First-principles data

## Li5Ti4Ni5Al6 (I-4m2)
PBE results
average volume per atom: 13.1 Å^3/atom

## DyAsS (Pnma)
r²SCAN results
average volume per atom: 20.7 Å^3/atom

## Bi2LuLiK2 (P-4m2)
r2SCAN+rVV10 results
average volume per atom: 34.1 Å^3/atom

## SrS·2H2O (P4mm)
r2SCAN+rVV10 results
average volume per atom: 11.2 Å^3/atom

## MnTh3Sb4N2 (P4/nmm)
r²SCAN results
average volume per atom: 24.5 Å^3/atom

## FeMn2K2S4 (C222)
PBE results
average volume per atom: 22.0 Å^3/atom

## BiZrSc (I4/mmm)
r²SCAN results
average volume per atom: 24.3 Å^3/atom

## YCaLiF6 (P-3)
r²SCAN results
average volume per atom: 11.4 Å^3/atom

## VFe4O8 (C2/m)
r2SCAN+U results
average volume per atom: 11.0 Å^3/atom

## NaTlSe2 (I-42d)
HSEsol results
average volume per atom: 31.0 Å^3/atom

## LuLaBaO4 (Pnma)
HSEsol results
average volume per atom: 16.4 Å^3/atom

## GeH4 (P212121)
r2SCAN+rVV10 results
average volume per atom: 12.8 Å^3/atom

## TaCsS3 (Cmc2_1), treated as non-magnetic
r²SCAN results
average volume per atom: 31.0 Å^3/atom

## LuOF (I4_1md)
r²SCAN results
average volume per atom: 16.4 Å^3/atom

## AgSrAs (P-6m2)
HSEsol results
average volume per atom: 24.6 Å^3/atom
experimental value: AgSrAs (P63/mmc): volume = 24.55 Å³/atom (diffraction)

## Os3FeNd2B4 (C2), treated as non-magnetic
PBE results
average volume per atom: 14.7 Å^3/atom

## SnCoF7 (Cmcm)
r²SCAN results
average volume per atom: 13.4 Å^3/atom

## SrSi2-type BaSi2
PBE results
average volume per atom: 25.6 Å^3/atom
experimental value: BaSi2 (P-3m1): volume = 25.20 Å³/atom (diffraction)

## SnCdSr2S4 (Pm)
r²SCAN results
average volume per atom: 26.2 Å^3/atom

## NiFeMn2 (P4/mmm)
r²SCAN results
average volume per atom: 12.1 Å^3/atom

## Mg2PoTe (Pbam)
r2SCAN+rVV10 results
average volume per atom: 34.9 Å^3/atom

## Fe2PbO4 (Ama2)
r2SCAN+U results
average volume per atom: 15.7 Å^3/atom

## cubic PbCsBr3
HSEsol results
average volume per atom: 40.6 Å^3/atom
experimental value: volume = 40.45 Å³/atom (diffraction)

## NiPS (P213)
PBE results
average volume per atom: 14.3 Å^3/atom
experimental value: volume = 14.16 Å³/atom (diffraction)